crystal; symmetry; case; method; result; observed
AgAlCaLi; F-43m, No. 216; at 10 GPa; DFT-PBEsol; lowest zone-center optical phonon frequency (negative if imaginary) 160.1 cm-1; -
O4RuTa; Pmn21, No. 31; -; SevenNet-0 (machine-learned potential); lowest zone-center optical phonon frequency (negative if imaginary) 56.51 cm-1; -
ZnSnO3; R3m; -1.2% biaxial strain in the (0001) plane; DFT (LDA); lowest zone-center optical phonon frequency (negative if imaginary) 121.5 cm-1; -
Al2CaHfO6; P4/mmm, No. 123; at 6 GPa; PET-OMAD-S (machine-learned potential); lowest zone-center optical phonon frequency (negative if imaginary) -211.8 cm-1; -
KTaO3; Pm-3m; -3% uniaxial strain along [111]; DFT (r2SCAN); "lowest zone-center optical phonon frequency (negative if imaginary) 48.30 cm-1; average electronic part of the relative permittivity 4.902; zero-frequency electronic refractive index (directional average) 2.214; birefringence (ne − no) -0.032"; unstrained KTaO3 (Pm-3m): electronic permittivity 4.592, refractive index 2.152 (single crystal, refractive index at 1539 nm)
Sc3AlGaN5; Imm2; -; DFT (r2SCAN); "lowest zone-center optical phonon frequency (negative if imaginary) -82.56 cm-1; average electronic part of the relative permittivity 7.997; zero-frequency electronic refractive index (directional average) 2.828"; -
InGa2As3; Imm2; +1% biaxial strain in the (010) plane, other dimensions held; DFT-PBEsol; lowest zone-center optical phonon frequency (negative if imaginary) 58.91 cm-1; -
wurtzite InN; P63mc; +1.2% biaxial strain in the (0001) plane; DFT-PBEsol; lowest zone-center optical phonon frequency (negative if imaginary) 77.71 cm-1; -